CoNiIn2 in P4/mmm, -2.4% biaxial strain parallel to (001)
functional: MACE-MPA-0 (machine-learned potential)
minimum optical phonon frequency ω_min at the Γ point (imaginary modes negative): 105.0 cm^-1

B2 RhMg
functional: MACE-MPA-0 (machine-learned potential)
polycrystalline P-wave velocity: 5.165 km s⁻¹
shear sound speed (polycrystalline): 2.888 km s⁻¹
Debye temperature Θ_D from the average sound velocity: 384.8 K

Cu3In2AlO6 in P-3m1
functional: r2SCAN
remark: doubtful: it includes the strain energy of another functional's geometry
heat of formation: -1.5 eV/atom

Ta2NiSe5, nanosheet, using the Ta2NiS5 cell parameters
functional: PBEsol
vacuum work function: 4.9 eV

YSc2AlN4 in C2/m, +2% biaxial strain parallel to (100)
functional: PET-OMat-S (machine-learned potential)
strain energy per atom: 11.29 meV per atom
mean in-plane stress (negative in compression): 7.411 GPa

Pd2Se3S in P2_1, +0.75% biaxial strain parallel to (001)
functional: rev-vdW-DF2
remark: doubtful
strain energy per atom: 0.954 meV per atom

TaVO5 in P2_1/m, external pressure of 10 GPa
functional: MACE-MPA-0 (machine-learned potential)
atomic volume: 13 Å^3/atom
lab value: TaVO5 (Pnma) at ambient pressure: volume = 16.19 Å³/atom (diffraction)

In3P2As in Imm2
functional: PBE+D4
heat of formation: -0.2 eV/atom

Pb4Sb2S5Te2 in R-3m, -0.8% uniaxial strain parallel to [1-100]
functional: r²SCAN+rVV10
atomic volume: 28 Å^3/atom

Zr3GeO8 in Immm, +1% uniaxial strain parallel to [010]
functional: PBE0@PBE
computed band gap: 4.6 eV

GaAlNP in P-6m2
functional: PBEsol
remark: doubtful: it includes the strain energy of another functional's geometry
heat of formation: 0.0 eV/atom

MgPb in P4/mmm
functional: r²SCAN+D3(BJ)
remark: doubtful: it relaxed to a cell whose proportions differ from the given one's by over 8%
atomic volume: 25 Å^3/atom

oldhamite (CaS), +2% uniaxial strain parallel to [001]
functional: PBE
ε_s: 13
lab value: unstrained CaS (Fm-3m): static permittivity = 9.3

SrPbZr2O6 in I-42m, -1.5% biaxial strain parallel to (001)
functional: PBE
remark: doubtful
effective mass of electrons: 0.51 mₑ

WMo2ReS8 in Cm, -1.5% uniaxial strain parallel to [010]
functional: r²SCAN+D3(BJ)
computed band gap: 0.0 eV

FeCoPtNi in Pm, -1.5% uniaxial strain parallel to [100]
functional: r2SCAN
magnetic moment: 1.5 μB/atom
lab value: unstrained Fe0.25Co0.25Ni0.25Pt0.25 (alloy, Fm-3m): saturation moment per atom = 1.456 μB (50 K, isothermal magnetization curve)